First-principles data

## bismuth phosphate (space group I4_1/amd, no. 141)
PET-OMAD-S (machine-learned potential) results
remark: without LO-TO splitting
top optical phonon: 988 cm⁻¹
experiment: BiPO4 (P21/c): highest zone-centre phonon 1076 cm⁻¹ (FTIR of powder)

## LaLuAl2O6 (space group R32, no. 155)
r2SCAN meta-GGA results
mean electron mass: 1.47 electron masses

## HfMo2N3 (space group P63/mmc), +3% biaxial strain in the (11-20) plane
PET-OMat-S (machine-learned potential) results
energy relative to the unstrained cell: 36.73 meV/atom
mean in-plane stress, positive in tension: 18.19 GPa

## Mg6S4TeSe (space group P3, no. 143)
DFT (PBEsol) results
mean electron mass: 0.23 electron masses